ordered Si0.25Ge0.75 in R3m, ε_biax = -3% in the (0001) plane by Tersoff (force field) → cell volume per atom 20.9 Å³/atom
Ta2TiSi2C5 in P3m1, ε_biax = -1.5% in the (11-20) plane by PET-OMAD-S (machine-learned potential) → cell volume per atom 12.1 Å³/atom
LaSbO4 in Cmmm by PBEsol → cell volume per atom 14.8 Å³/atom
IrCu8 in I4/mmm, uniaxial strain ε = +1.5% along [110] by r2SCAN → cell volume per atom 11.8 Å³/atom
Cd6Se3TeS2 in P31m by r2SCAN → cell volume per atom 28.6 Å³/atom
BaSrAl4O8 in P-31m by LDA → cell volume per atom 13.1 Å³/atom
Zr2S in P63/mmc, uniaxial strain ε = +0.75% along [0001] by LDA → cell volume per atom 19.3 Å³/atom
ordered Rb2Se0.5Te0.5 in R-3m by LDA → cell volume per atom 43.1 Å³/atom
AuSn in R-3m by PET-MAD-S 1.6 (machine-learned potential) → cell volume per atom 23.1 Å³/atom [expt.: AuSn (P63/mmc): volume = 22.35 Å³/atom (diffraction)]
KInGe in P-6m2 by MACE-MPA-0 (machine-learned potential) → cell volume per atom 33.3 Å³/atom
K2PbGeBr6 in R3, pressure: 1.5 GPa by r2SCAN → cell volume per atom 33.3 Å³/atom
CaCd2As2 in P-3m1 by PET-OMAD-S (machine-learned potential) → cell volume per atom 23.5 Å³/atom [expt.: volume = 23.99 Å³/atom (diffraction)]
TaAu5 in Cmmm by r²SCAN+rVV10 → cell volume per atom 17.3 Å³/atom
MgHfGeO5 in Cmc21 by r2SCAN → cell volume per atom 11.9 Å³/atom
Ba2SrIn2 in P-3m1 by r2SCAN → cell volume per atom 42.9 Å³/atom
Hf4SnPN2 in P-6m2 by vdW-DF3-opt1 → cell volume per atom 15.4 Å³/atom
ordered SrTe0.25Se0.75 in R-3m by optB88-vdW → cell volume per atom 32.5 Å³/atom
ordered Mg0.5Zn0.5Te in I-42d, ε_biax = +1% in the (110) plane by LDA → cell volume per atom 29.7 Å³/atom
lead niobate in C2/m, ε_biax = +1.5% in the (001) plane by r²SCAN+rVV10 → cell volume per atom 14.9 Å³/atom [expt.: unstrained PbNb2O6 (R3m): volume = 13.62 Å³/atom (diffraction)]
GdRh2In in I4/mmm by HSE06 → cell volume per atom 18.2 Å³/atom
Zn2SSe in P-4m2 by WC → cell volume per atom 20.7 Å³/atom
ordered Cs0.5Rb1.5Se in P-4m2 by r2SCAN → cell volume per atom 45.2 Å³/atom
InGaAl2N4 in R-3m, uniaxial strain ε = -1% along [0001] by PET-OMAD-S+D3(BJ) (machine-learned potential) → cell volume per atom 9.4 Å³/atom
MgZnGe in F-43m by PBEsol → cell volume per atom 18.5 Å³/atom
LaYO4 in Cm by MACE-MPA-0+D3(BJ) (machine-learned potential) → cell volume per atom 14.2 Å³/atom
BeHg2Se3 in Cmc21 by HSE06 → cell volume per atom 24.4 Å³/atom
Sc3MoSn2N2 in P3m1 by r2SCAN → cell volume per atom 16.2 Å³/atom
SrPtSn in P4/nmm by PBEsol → cell volume per atom 26.2 Å³/atom [expt.: SrPtSn (Pnma): volume = 23.97 Å³/atom (diffraction)]
V2Ni in Fmmm, ε_biax = -1% in the (010) plane by r²SCAN-L → cell volume per atom 12.2 Å³/atom
In4Al3P4As3 in R3m by r2SCAN → cell volume per atom 24.5 Å³/atom
YSbO3 in R3m by LAK → cell volume per atom 18.1 Å³/atom
Mo2W2Se7S in Cm by GFN1-xTB (tight binding) (remark: doubtful: it relaxed to a cell whose proportions differ from the given one's by over 8%) → cell volume per atom 19.0 Å³/atom